Simulation summary

At the PET-OMat-S (machine-learned potential) level, trigonal InAl2N2As (P3m1, no. 156) (remark: without LO-TO splitting) shows a maximum zone-center phonon frequency (no LO-TO splitting) of 689 cm⁻¹. According to DFT-PBEsol, MgCdZnO3 (P3m1) (-0.5% biaxial strain in the (0001) plane) has a lattice constant a of 3.327 Å, a lattice parameter c of 16.43 Å, a density of 5.276 g/cm^3, an average nearest-neighbor distance of 2.011 Å, a smallest first-neighbour distance of magnesium of 1.960 Å and a distance from magnesium to the furthest atom in its first coordination sphere of 2.012 Å. At the DFT-PBE level, trigonal ordered Cd0.75Zn0.25S (P3m1, no. 156) shows an average volume per atom of 24.6 Å^3/atom. According to DFT (LDA), orthorhombic Cr2NbN3 (Immm, no. 71) has a net spin moment of 0.70 μB per atom. At the PBE0 level, ScInSi2O7 (C2) shows a theoretical direct gap Eg,dir of 6.267 eV. At the SCAN level, trigonal SrMg2P2 (P-3m1, no. 164) shows a theoretical energy band gap of 1.85 eV. According to DFT-r2SCAN, trigonal La2YAlO6 (P3m1, no. 156) has an average volume per atom of 13.8 Å^3/atom. At the DFT-PBE level, trigonal MgCdZnTe3 (P3m1, no. 156) shows a heat of formation of -0.58 eV per atom. As measured, Al2O3 (α, R-3c) has a band gap of 8.7 eV (single crystal). According to HSE06@PBE, θ-Al2O3 (C2/m) has a theoretical direct gap Eg,dir of 6.793 eV. At the MACE-MPA-0 (machine-learned potential) level, a 2D form of Bi2Te2Se (+0.8% biaxial strain in its plane) shows a lowest zone-centre optic mode frequency (negative when imaginary) of 35.21 cm⁻¹. At the DFT-PBEsol level, rhombohedral silver tantalate (AgTaO3) (R-3c, no. 167) (-1.5% uniaxial strain along [0001]) (remark: without LO-TO splitting) shows a maximum zone-center phonon frequency (no LO-TO splitting) of 910 cm⁻¹. At the AM05 level, tetragonal Ba2TiPbO6 (P4/mmm, no. 123) shows a theoretical energy band gap of 0.00 eV. At the PET-OMat-S (machine-learned potential) level, monoclinic SnGe2Te3 (Cm, no. 8) (-2% biaxial strain in the (100) plane) shows an energy difference ΔE with respect to the unstrained lattice of 7.159 meV/atom and an average in-plane stress (tensile positive) of -1.956 GPa. At the PBE+D3(BJ) level, 2H-tungsten diselenide (-1% biaxial strain in the (0001) plane) shows a lowest zone-centre optic mode frequency (negative when imaginary) of 27.29 cm⁻¹. Experiment gives NiGe (Pnma) a volume of 13.40 Å³/atom (diffraction). According to DFT-PBE, cubic nickel germanide (NiGe) (P2_13, no. 198) has an average volume per atom of 13.3 Å^3/atom. According to DFT-PBEsol, tetragonal TiInN2 (P4/mmm, no. 123) (remark: without LO-TO splitting) has a maximum zone-center phonon frequency (no LO-TO splitting) of 524 cm⁻¹. According to DFT-PBEsol, Mn5Si3 (P63/mcm) has a density of states within about 0.4 eV of the Fermi energy of 1.172 states/eV per atom. At the DFT-PBEsol level, cubic BaMgGe (F-43m, no. 216) shows a lowest zone-centre optic mode frequency (negative when imaginary) of 148.0 cm⁻¹. According to DFT-PBE, a 2D form of MoReS2Te2 (+2.4% uniaxial strain along a shortest lattice vector, other dimensions held) has a density of states within about 0.2 eV of the Fermi energy of 0.573 states/eV per atom. According to SCAN, SnPb3 (P-4m2) (on the lattice of GePb3) has a density of states within about 0.2 eV of the Fermi energy of 0.194 states/eV per atom. According to DFT-HSE06, a 2D form of WSeTe (remark: doubtful) has an IP of 5.65 eV. According to PET-OMat-S (machine-learned potential), orthorhombic YScInN3 (Imm2, no. 44) (remark: without LO-TO splitting) has a maximum zone-center phonon frequency (no LO-TO splitting) of 520 cm⁻¹. In experiments on In (A6, I4/mmm), the density is 7.31 g/cm³ (298 K). At the DFT-PBE level, In (Im-3m) shows a density of 6.975 g/cm^3, an average nearest-neighbor distance of 3.287 Å, a lattice constant a of 3.795 Å and an average distance from the In site to its 8 nearest neighbors of 3.287 Å. According to DFT-r2SCAN, tetragonal ordered GeSe0.75Te0.25 (P4mm, no. 99) (remark: doubtful: it includes the strain energy of another functional's geometry) has a heat of formation of -0.11 eV per atom.